Simulation summary

[HSE06+D3] CsTaN2 (space group I-42d, #122): cell volume per atom = 20 Å³ per atom
[DFT (r2SCAN)] PaOsAl2 (space group P21/m, #11): cell volume per atom = 18 Å³ per atom
[r2SCAN+rVV10] CaAl2Se4 (space group Cccm, #66): cell volume per atom = 25 Å³ per atom
[hybrid DFT (HSE06)] orthorhombic perovskite gadolinium orthogallate: cell volume per atom = 11 Å³ per atom
[DFT (r2SCAN)] antifluorite potassium oxide (space group Fm-3m, #225): cell volume per atom = 21 Å³ per atom; vs observed: volume 22.22 Å³/atom (diffraction)
[HSEsol] Rb24HgCd7I40 (space group I-4m2, #119): cell volume per atom = 44 Å³ per atom
[DFT (r2SCAN)] Sm2As4O9 (space group P-1, #2): cell volume per atom = 15 Å³ per atom
[DFT (r2SCAN)] Ca5RhIn2 (space group I4/mcm, #140): cell volume per atom = 30 Å³ per atom
[DFT (r2SCAN)] ZrCu4Ag (space group F-43m, #216): cell volume per atom = 14 Å³ per atom
[r2SCAN+rVV10] Ba2MgTe3 (space group Pnma, #62): cell volume per atom = 37 Å³ per atom
[DFT (r2SCAN)] CaY2O4 (space group Cmcm): cell volume per atom = 14 Å³ per atom
[r2SCAN+rVV10] La3Nd2Sn4 (space group P21/c, #14): cell volume per atom = 32 Å³ per atom